NiP [Cmcm]
functional: r²SCAN
cell volume per atom: 12.3 Å3/atom
measured: NiP (Pbca): volume 12.72 Å³/atom (diffraction)